DFT-PBE predicts that CrTiN2 [R-3m] has a volume per atom of 9.2 Å3/atom.

DFT-PBE predicts that La$_{2}$YAuO$_{4}$ [P4/mmm, #123] has a volume per atom of 19.2 Å3/atom.

DFT-r2SCAN predicts that NiMnSbO$_{6}$ [P4$_{2}$nm, #102] has a volume per atom of 10.1 Å3/atom.

DFT-r2SCAN gives MgAgSb [P4/mmm, #123] a volume per atom of 22.3 Å3/atom. Experimentally, MgAgSb (I-4c2) has a volume of 22.27 Å³/atom (diffraction).

DFT-r2SCAN predicts that ScSeF [I4/m] has a volume per atom of 19.0 Å3/atom.

r²SCAN+U predicts that MnF$_{3}$ [P3$_{1}$21, #152] has a volume per atom of 14.3 Å3/atom. As measured, MnF3 (C2/c) has a volume of 12.55 Å³/atom (diffraction).

DFT-r2SCAN predicts that SrGeN$_{2}$ [Pna2$_{1}$, #33] has a volume per atom of 14.8 Å3/atom.

DFT-PBE gives Si [Ibam, #72] a volume per atom of 18.3 Å3/atom. When Si (Fd-3m) is measured, the volume is 20.02 Å³/atom (diffraction).